HSE03 predicts that wurtzite aluminum nitride in P63mc, No. 186 (+0.75% (0001) biaxial strain) has a computed VBM–CBM gap of 5.13 eV. In experiments on unstrained AlN (wurtzite, P63mc), the band gap is 6.2 eV (300 K, direct). rev-vdW-DF2 gives AuInSi in I4mm, No. 107 a heat of formation of 0.19 eV/atom. PBE gives AlIn2GaN4 in Cm a harmonic average of the effective mass of holes over crystal directions of 0.282 m0. PBEsol gives Zn4OsN4 in P-43m, No. 215 a heat of formation of 0.46 eV/atom. vdW-DF predicts that Ga2ScBN4 in Pm (on the lattice of Ga2AlBN4) (remark: doubtful) has a harmonic average of the effective mass of holes over crystal directions of 2.829 m0. AM05 gives Sc2InGaS6 in P-3m1, No. 164 (remark: without LO-TO splitting) a highest-frequency Γ mode without LO–TO splitting of 425 cm^-1. PBE predicts that ordered Ge0.25Si0.75 in P-4m2, No. 115 (-4.5% (001) biaxial strain) has an elastic strain energy of 45.82 meV per atom and an average in-plane stress (tensile positive) of -8.121 GPa. RPBE predicts that CoAgAl in I4mm, No. 107 (-0.8% [001] uniaxial strain) (remark: doubtful) has a near-Fermi-level density of states (DOS, window half-width ≈ 0.2 eV) of 0.484 states/eV per atom. SevenNet-0 (machine-learned potential) gives NaCuInGaO4 in P3m1, No. 156 a heat of formation of -1.34 eV/atom. PBEsol gives Ni7Al2Ge2 in P-6m2 (-2.25% biaxial strain in the (0001) plane) a near-Fermi-level density of states (DOS, window half-width ≈ 0.4 eV) of 0.483 states/eV per atom, an elastic strain energy of 17.60 meV per atom and an average in-plane stress (tensile positive) of -10.85 GPa. SevenNet-0 (machine-learned potential) predicts that FeNiTe2 in P-3m1, No. 164 has an average volume per atom of 18.2 Å³/atom. HSE06 gives Sc3InGa2N6 in C2/m, No. 12 (C2/m ordered phase, 53% dissimilar pairs) (remark: doubtful: it includes the strain energy of another functional's geometry) an energy per atom referenced to the C2 atomic arrangement of 0.513 meV per atom. PBE gives BaSrPb2O6 in P4/mmm an average volume per atom of 16.2 Å³/atom. r2SCAN gives a 2D slab of ordered Hf0.5Zr0.5S2 (biaxial strain ε∥ = +3%) a computed minimum direct band gap of 1.888 eV. PBE predicts that rubidium aluminate in Pna21, No. 33 (-2% (001) biaxial strain) has a longest Rb bond length in the first coordination shell of 3.055 Å and an εzz (z normal to the (001) plane) of 1.957 %. PBE gives ordered AlAs0.5Sb0.5 in P-4m2, No. 115 (remark: doubtful) a direction-averaged optical dielectric constant of 11.11 and a directionally averaged long-wavelength refractive index of 3.334. EAM (force field) predicts that AgCoAl2 in R3m, No. 160 (remark: without LO-TO splitting) has a highest-frequency Γ mode without LO–TO splitting of 295 cm^-1. PBE gives LaZnSbS in P4/nmm (-4.5% biaxial strain in the (100) plane) an average volume per atom of 24.8 Å³/atom. SevenNet-l3i5 (machine-learned potential) gives CoCu in P-6m2 a bulk elastic modulus of 199 GPa. HSE06@PBE gives magnesium metagermanate in C2/m, No. 12 (+0.75% [100] uniaxial strain) a computed VBM–CBM gap of 4.47 eV. In the lab, unstrained MgGeO3 (Pbca) shows an optical gap of 5.68 eV (polycrystal, 295 K, diffuse reflectance). RPBE predicts that Sr2HfRuO6 in I4/m, No. 87 (+2.4% [100] uniaxial strain) has a net spin moment of 0.20 μB per atom. PBE gives Ti7Pt15Ni6 in P-3m1, No. 164 a lattice constant a of 5.496 Å and a c of 15.46 Å. LDA predicts that rock-salt germanium carbide in Fm-3m, No. 225 has an average volume per atom of 9.9 Å³/atom. PBEsol gives PdNi7Ge7Si in Pm, No. 6 ((001) biaxial strain, ε∥ = +1.6%, ε⊥ = 0) a near-Fermi-level density of states (DOS, window half-width ≈ 0.4 eV) of 0.361 states/eV per atom. r2SCAN gives PtAu in Pm-3m, No. 221 an average volume per atom of 16.4 Å³/atom. r2SCAN gives In3Al3N4As2 in P3m1, No. 156 ((0001) biaxial strain, ε∥ = +1.5%, ε⊥ = 0) a near-Fermi-level density of states (DOS, window half-width ≈ 0.4 eV) of 0.052 states/eV per atom, an elastic strain energy of 5.646 meV per atom and an average in-plane stress (tensile positive) of 3.620 GPa. LDA gives AlB3As4 in C2/m (remark: doubtful: it includes the strain energy of another functional's geometry) a heat of formation of 0.33 eV/atom. PET-MAD-S 1.6 (machine-learned potential) predicts that TaSiGe2 in R3m, No. 160 has a C11 of 80.48 GPa, a C12 of 45.01 GPa, a C13 of 73.22 GPa, a C33 of 152.0 GPa and a C44 of -6.67 GPa. PBE gives Hf2N in P42/mnm a near-Fermi-level density of states (DOS, window half-width ≈ 0.2 eV) of 0.416 states/eV per atom. MACE-MPA-0 (machine-learned potential) gives Ti2N2O in I4/mmm, No. 139 a minimum optical phonon frequency ω_min at the Γ point (imaginary modes negative) of 198.2 cm^-1. PBE gives Cr2NiO3 in P-3m1, No. 164 a computed VBM–CBM gap of 0.00 eV. r2SCAN+D3(BJ) predicts that MoSiC2 in P63mc, No. 186 has a minimum optical phonon frequency ω_min at the Γ point (imaginary modes negative) of 84.54 cm^-1.